{"formula": "alpha-InI3O9", "xc": "SevenNet-0+D3(BJ) (machine-learned potential)", "heat of formation [eV/atom]": -0.78}
{"formula": "tin oxide (SnO)", "sg": "No. 31", "case": "F on the O site, doped with 25% fluorine and biaxially strained by -0.5% in the (010) plane", "lab value": "undoped SnO (P4/nmm): band gap = 0.7 eV (indirect, approximate)", "xc": "r²SCAN+D3(BJ)", "calculated max. energy gap near EF [eV]": 1.189, "calculated ε(lowest unoccupied) − ε(highest occupied) [eV]": 0.000}
{"formula": "ruthenium nickel silicide (RuNiSi4)", "sg": "No. 123", "case": "(101) surface plane, 6.4 Å thick film", "xc": "r2SCAN", "D(E) averaged from about 0.2 eV below to about 0.2 eV above EF [states/eV per atom]": 0.392}
{"formula": "MoS2", "case": "Bi substituting for Mo in a sheet, 1 in 12", "xc": "LDA", "WF [eV]": 5.89}
{"formula": "aluminum nitride (AlN)", "case": "(10-10) surface plane, 5.4 Å thick film", "xc": "PBEsol+D3(BJ)", "remark": "doubtful: it includes the strain energy of another functional's geometry", "E_surf [J/m^2]": 2.57}
{"formula": "Ga3In3P5As", "sg": "No. 8", "case": "Zn on the In site (next to 2 As and 2 P), Zn doping level: 11.1%", "xc": "PBE", "calculated max. energy gap near EF [eV]": 0.487, "calculated ε(lowest unoccupied) − ε(highest occupied) [eV]": 0.000}
{"formula": "RuFe2Co2Ni intermetallic", "sg": "No. 107", "xc": "PET-OMat-S (machine-learned potential)", "heat of formation [eV/atom]": 0.06}
{"formula": "GaBP2", "sg": "No. 160", "case": "(11-20) surface plane, 3.5 Å thick film", "xc": "PBEsol", "VBM depth below vacuum [eV]": 5.70}
{"formula": "HfSn intermetallic", "sg": "No. 198", "xc": "PBE", "remark": "doubtful: it includes the strain energy of another functional's geometry", "heat of formation [eV/atom]": -0.24}
{"formula": "CoNi2", "sg": "C2/m", "xc": "PET-OMat-S (machine-learned potential)", "isotropic shear modulus μ (Hill approximation) [GPa]": 96.52, "Young's modulus (Voigt–Reuss–Hill average) [GPa]": 247.4, "Poisson's ratio (Hill)": 0.282, "polycrystalline P-wave velocity [km s⁻¹]": 5.923, "transverse sound velocity vt of the polycrystalline aggregate [km s⁻¹]": 3.266, "Debye temperature (elastic) [K]": 490.4}
{"formula": "ordered InAs0.5Sb0.5", "sg": "No. 156", "xc": "PET-OMAD-S (machine-learned potential)", "heat of formation [eV/atom]": -0.11}
{"formula": "C15 YIr2", "sg": "Fd-3m", "case": "Ni substituting for Ir, 1 in 16", "xc": "PBEsol", "substitutional energy [eV]": 0.23}
{"formula": "Ga5P2As2Sb", "sg": "No. 8", "case": "(010) surface plane, 8.0 Å thick film", "xc": "PBE0@PBE", "VBM depth below vacuum [eV]": 5.73}
{"formula": "gallium aluminum arsenide (Ga2AlAs3)", "sg": "No. 44", "xc": "PBE", "volume per atom [Å³/atom]": 23.7}
{"formula": "hexagonal MoTe2", "lab value": "smallest direct gap = 1.06 eV (roughly, as the A exciton's energy, at an unstated temperature, by spectroscopic ellipsometry, on exfoliated multilayer flakes)", "xc": "r2SCAN", "calculated direct gap Eg,dir [eV]": 1.113}
{"formula": "ordered In0.5Al1.5O3", "sg": "No. 146", "xc": "PBE", "orientationally averaged effective hole mass (harmonic average) [m_0]": 2.227}